Computed values

With LDA, we obtain for TiW3S5Te3 (#156) a density of states within about 0.4 eV of the Fermi energy of 0.276 states/eV per atom.
With LDA, we obtain for HgMg3Se4 (P-43m) a birefringence Δn (ne − no) of 0.000.
With WC, we obtain for La2AuZn (#6) a density of states within about 0.2 eV of the Fermi energy of 1.119 states/eV per atom and a mean Fermi velocity ⟨vF⟩ of 2.494 10⁵ m/s.
With PBEsol, we obtain for CaSn2Se3 (#71) (under +0.75% shear between [001] and [010]) (remark: doubtful) an average high-frequency dielectric constant of 19.62 and an orientationally averaged refractive index in the long-wavelength limit of 4.430.
With LAK, we obtain for NaScGeBr3Cl3 (#1) (remark: doubtful: it includes the strain energy of another functional's geometry) an E_form of -1.75 eV atom⁻¹.
With PET-OMat-S (machine-learned potential), we obtain for HfZrCSb (#186) (remark: without LO-TO splitting) a highest-frequency Γ mode without LO–TO splitting of 544 1/cm.
With vdW-DF, we obtain for epsilon-dititanium nitride a cell volume per atom of 12.8 Å^3/atom. In experiments on it, the volume is 12.37 Å³/atom (diffraction).
Calculations on Ag3PO4 (silver orthophosphate) (#121) with HSE06 yield a calculated minimum direct energy gap of 2.361 eV.